When GeRu2SiY (space group I4mm, no. 107) (+2% biaxial strain in the (001) plane) is calculated with optB86b-vdW (remark: doubtful: the average over energy may be far from the value at the Fermi level itself, and can even change the other way), the density of states within about 0.2 eV of the Fermi level is 0.483 states/eV per atom. When BrISr (space group Pnma, no. 62) is calculated with r2SCAN+D3(BJ), the computed band gap is 4.13 eV. In the lab, it shows an optical gap of 5.7 eV (78 K).